Calculated properties

CuPt-ordered Ga2PAs, (11-20) facet, thickness t = 7.8 Å by HSEsol -> calculated band gap 1.74 eV [lab value: bulk Ga2PAs (alloy, F-43m): band gap 2.0 eV (300 K)]
Sc5CuSe6S2 [No. 160] by mBEEF -> calculated band gap 1.29 eV